Computed values

TiO$_{2}$/SnO$_{2}$ superlattice (rutile phase, (001) stacking), 2 and 2 cation planes in turn, stress-free, space group P-421m, the ideal rutile cell's axes a ≤ b | r2SCAN+rVV10 (remark: not checked against measurements) | length of lattice vector a: 4.660 Å | cell parameter along the b axis: 4.660 Å | lattice parameter c: 3.093 Å | volume per formula unit: 33.57 Å3
B-doped wurtzite GaN with B on 16.7% of cation sites, (0001) film at +2% biaxial strain, one quasi-random Ga40B8N48 cell | DFT (LDA) (remark: not checked against measurements) | unit-cell dimension a: 3.110 Å | lattice constant c: 4.936 Å
KTaO$_{3}$ in its perovskite form, (001) film at +2% biaxial strain, space group Amm2, pseudocubic axes a ≤ b | r2SCAN+rVV10 (remark: not checked against measurements) | length of lattice vector a: 4.062 Å | cell parameter along the b axis: 4.062 Å | lattice parameter c: 3.947 Å | volume per formula unit: 65.11 Å3 | mean bridging-anion bond angle between neighbouring octahedra: 173.8 °
wurtzite GaN with Zn on 4.17% of the cation sites and Zr on 4.17% of the cation sites, stress-free, one quasi-random Ga44Zn2Zr2N48 cell | DFT (LDA) (remark: not checked against measurements) | unit-cell dimension a: 3.173 Å | lattice constant c: 5.154 Å
layered hexagonal (held flat) Al0.83Sc0.17N with Lu on 2.08% of the cation sites, stress-free, one quasi-random Al39Sc8LuN48 cell | r2SCAN+rVV10 (remark: not checked against measurements) | unit-cell dimension a: 3.374 Å | lattice constant c: 4.227 Å
lanthanum- and cerium-doped Pca2_1 ZrO$_{2}$ with the two dopants on 6.25% and 3.12% of the cation sites respectively and 1.56% of the O sites vacant for charge compensation, stress-free, one quasi-random Zr29La2CeO63 cell | DFT (LDA) (remark: not checked against measurements) | unit-cell dimension a: 5.239 Å | unit-cell edge b: 5.054 Å | lattice constant c: 5.099 Å
La-doped wurtzite Al$_{0.67}$Sc$_{0.33}$N with La on 8.33% of cation sites, (0001) film at +3% biaxial strain, one quasi-random Al28Sc16La4N48 cell | r2SCAN+rVV10 (remark: not checked against measurements) | unit-cell dimension a: 3.429 Å | lattice constant c: 4.906 Å
NaCl-type Al$_{0.83}$Sc$_{0.17}$N with In substituting 4.17% of the cations, stress-free, one quasi-random Al38Sc8In2N48 cell | DFT-r2SCAN (remark: not checked against measurements) | unit-cell dimension a: 4.164 Å
Ga-doped polar orthorhombic Hf$_{0.5}$Zr$_{0.5}$O$_{2}$ (Pca2₁) with Ga on 6.25% of cation sites and charge-compensating vacancies on 1.56% of O sites, (001) film at 0% biaxial strain, one quasi-random Hf15Zr15Ga2O63 cell | DFT-PBEsol (remark: not checked against measurements) | unit-cell dimension a: 5.235 Å | unit-cell edge b: 5.023 Å | lattice constant c: 5.054 Å
planar-constrained hexagonal h-AlN with 25% of the cations replaced by Mg and 25% by Zr, stress-free, one quasi-random Al24Mg12Zr12N48 cell | r2SCAN+rVV10 (remark: not checked against measurements) | unit-cell dimension a: 3.489 Å | lattice constant c: 4.358 Å
rutile TiO$_{2}$ with 2 Sc_Ti and 1 V_O per 8-f.u. cell, lowest arrangement found, (110) film clamped to the lattice of MoO2, space group Cm, the ideal rutile cell's axes a ≤ b | DFT (LDA) (remark: not checked against measurements; for one orientation of the dopants) | length of lattice vector a: 4.932 Å | cell parameter along the b axis: 4.946 Å | lattice parameter c: 2.759 Å | volume per formula unit: 33.48 Å3 | maximum angular distortion of the unit cell from 90°: 6.0 °
Rh$_{3}$Te$_{8}$ (space group R$\bar{3}$, #148) | DFT-r2SCAN (remark: without dispersion, so weakly bound layers or chains may lie too far apart) | unit-cell parameter a referred to hexagonal axes: 9.264 Å | cell dimension c referred to hexagonal axes: 11.114 Å
B2 ZrRu | RPBE | length of lattice vector a: 3.289 Å [measured: a = 3.253 Å (diffraction)]
Ca-doped wurtzite ZnO with Ca on 4.17% of cation sites, stress-free, one quasi-random Zn46Ca2O48 cell | DFT-PBEsol (remark: not checked against measurements) | unit-cell dimension a: 3.249 Å | lattice constant c: 5.226 Å
Ga-doped zinc-blende AlN (16.7% of cations replaced), stress-free, one quasi-random Al40Ga8N48 cell | DFT-r2SCAN | unit-cell dimension a: 4.391 Å
polar orthorhombic (Pca21) HfO2 with Ba on 3.12% of the cation sites and compensating vacancies on 1.56% of the O sites, (111) film at +1% biaxial strain, one quasi-random Hf31BaO63 cell | DFT-PBEsol (remark: not checked against measurements) | unit-cell dimension a: 5.272 Å | unit-cell edge b: 5.042 Å | lattice constant c: 5.082 Å